First-principles data

hybrid DFT (HSE06) run on SeOF9As (space group Pnma) finished: calculated E_gap = 4.60 eV
HSE06+D3 run on C22F14 (space group C2/m) finished: calculated E_gap = 3.08 eV; vs measured: C22F14 (P21/c): optical gap = 1.78 eV (film, spectroscopic ellipsometry)
hybrid DFT (HSE06) run on InNb3O9 (space group P21) finished: calculated E_gap = 4.29 eV
DFT (r2SCAN) run on GeSiO4 (space group I-4) finished: calculated E_gap = 5.59 eV
hybrid DFT (HSE06) run on half-Heusler PtTiGe finished: calculated E_gap = 1.63 eV
DFT (r2SCAN) run on AlFeSc (space group Amm2) finished: calculated E_gap = 0.00 eV
hybrid DFT (HSE06) run on AgCd2AlS4 (space group I-42m) finished: calculated E_gap = 2.51 eV
hybrid DFT (HSE06) run on orthorhombic GaLaO3 (space group Pnma) finished: calculated E_gap = 5.42 eV; vs measured: band gap = 4.4 eV (orthorhombic perovskite)
hybrid DFT (HSE06) run on FeCuLa2O6 (space group R-3) finished: calculated E_gap = 1.18 eV
hybrid DFT (HSE06) run on Ba8Mn8O21 (space group Pm) finished: calculated E_gap = 2.68 eV
hybrid DFT (HSE06) run on thortveitite-type Mg2As2O7 (space group C2/m) finished: calculated E_gap = 5.52 eV
DFT (r2SCAN) run on MgSn2O5 (space group C2/c) finished: calculated E_gap = 2.79 eV
r²SCANh run on ZnCa4O5 (space group I4) finished: calculated E_gap = 4.77 eV
DD-r²SCANH with spin-orbit coupling run on VNbO5 (space group Pnma) finished: calculated E_gap = 3.94 eV
hybrid DFT (HSE06) run on SnB4O7 (space group Pmn2_1) finished: calculated E_gap = 4.80 eV
hybrid DFT (HSE06) run on SbPS4 (space group P-1) finished: calculated E_gap = 2.75 eV
r²SCAN+rVV10 run on Rb2SiCl6 (space group Fm-3m) finished: calculated E_gap = 3.53 eV
hybrid DFT (HSE06) run on Ag2Se (space group Pnma) finished: calculated E_gap = 0.29 eV; vs measured: Ag2Se (P212121): band gap = 0.07 eV (approximate)
DFT (r2SCAN) run on β-UNa2O4 (space group Pbca) finished: calculated E_gap = 2.34 eV
G0W0 with spin-orbit coupling run on SrCaO4 (space group C2/m) finished: calculated E_gap = 6.26 eV
r²SCAN+rVV10 run on Y2SiTe (space group R-3m) finished: calculated E_gap = 0.00 eV
hybrid DFT (HSE06) run on BiLaF6 (space group Amm2) finished: calculated E_gap = 6.59 eV
hybrid DFT (HSE06) run on Al2SiS (space group I-42d) finished: calculated E_gap = 1.74 eV
hybrid DFT (HSE06) run on Zn2SrN2 (space group P-3m1) finished: calculated E_gap = 1.65 eV; vs measured: band gap = 1.6 eV (powder)
DFT (r2SCAN) run on Ni4Ta3 (space group I4/mmm) finished: calculated E_gap = 0.00 eV
HSE06+D3 run on ZnCd3Te4 (space group I-42m) finished: calculated E_gap = 1.83 eV
hybrid DFT (HSE06) run on NbP (space group I4_1md) finished: calculated E_gap = 0.00 eV; vs measured: band gap = 0 eV (a metal, no gap)
DFT (r2SCAN) run on Ca5Si2N6 (space group C2/m) finished: calculated E_gap = 2.90 eV
hybrid DFT (HSE06) run on CsTe4 (space group Pbcm) finished: calculated E_gap = 1.03 eV
DFT (r2SCAN) run on TmCuMo2O8 (space group C2/c) (remark: 4f levels left out) finished: calculated E_gap = 0.66 eV
DFT (r2SCAN) run on AgTlO2 (space group R-3m) finished: calculated E_gap = 0.00 eV
DFT (r2SCAN) run on Co2Al3 (space group P-3m1) finished: calculated E_gap = 0.00 eV